Crystal  Symmetry  System  Method  Remark  Result  lab value
BiSb3Te6  Cm  sheet, 1 layer  PBE+D3(BJ)  -  ionization energy 5.02 eV  -
hexagonal close-packed Sr(10-10) surface  -  14.5 Å thick  PBE  doubtful: it includes the strain energy of another functional's geometry  surface energy 0.37 J/m²  -
Si6GeC5  P31m, No. 157  neutral point defect Ge_C (site 1 of 2), supercell of 36 atoms  HSE06@PBE  -  computed widest gap near the Fermi level 1.396 eV; computed gap between filled and empty levels 1.396 eV  -
Sn4S5Se3  -  2D sheet  WC  doubtful  electron affinity 5.23 eV  -
SnGe3Si2N8  Pm, No. 6  neutral point defect V_Ge (site 3 of 3), supercell of 28 atoms  AM05  doubtful: the moment doesn't fit the electron count, so bands are partly filled on this k-mesh  net spin moment of the cell 3.682 μB; largest spin moment on one atom 0.667 μB  -
HfO2  P42/nmc  (100) surface, 5.3 Å film  PBE0@PBE  -  ionization energy 6.18 eV  -
β-AlH3  -  neutral point defect V_H, supercell of 64 atoms  HSE06@PBE  -  computed widest gap near the Fermi level 1.315 eV; computed gap between filled and empty levels 1.248 eV; largest spin moment on one atom 0.078 μB  undoped AlH3 (R-3c): optical gap = 3.72 eV (powder, UV-vis diffuse reflectance absorption edge)
Mg2SnBr6  -  2D sheet  PW91  -  computed widest gap near the Fermi level 2.985 eV; computed gap between filled and empty levels 2.985 eV  -
InGa3Se3S  P3m1, No. 156  point defect Zn_Ga (next to 1 In and 3 Se), 1 of 12 replaced  MACE-MPA-0+D3(BJ) (machine-learned potential)  -  substitution energy 0.53 eV  -
TaMoS4  P-6m2, No. 187  neutral point defect V_Ta, vs. pure elements, 24 atoms/cell  PET-OMat-S (machine-learned potential)  doubtful: it includes the strain energy of another functional's geometry  formation energy 5.54 eV  -
InAlSb2  R3m, No. 160  point defect Cd_Al, 1 of 7 replaced  LDA  -  lattice constant a 4.444 Å; lattice constant c 21.96 Å; mean distance from the doped site to its 4 nearest neighbours 2.757 Å; change in volume per atom 0.563 %  -
2H-WSSe  -  2D sheet, 2L  LDA  doubtful  electron affinity 3.65 eV  -
TaNbC2  R-3m, No. 166  neutral point defect H_i, vs. pure elements, 28 atoms/cell  MACE-MPA-0 (machine-learned potential)  -  formation energy 1.17 eV  -
Sn2S3Te  R-3m, No. 166  -  LDA  -  formation energy -0.37 eV per atom  -
InAlN2  I-42d, No. 122  -  MACE-MPA-0 (machine-learned potential)  -  volume 12.9 Å³ per atom  -
NbVMoO8  Cm  F substituting for O (site 5 of 8), 6.25% F  r2SCAN  -  net spin moment of the cell 0.999 μB; largest spin moment on one atom 0.882 μB  -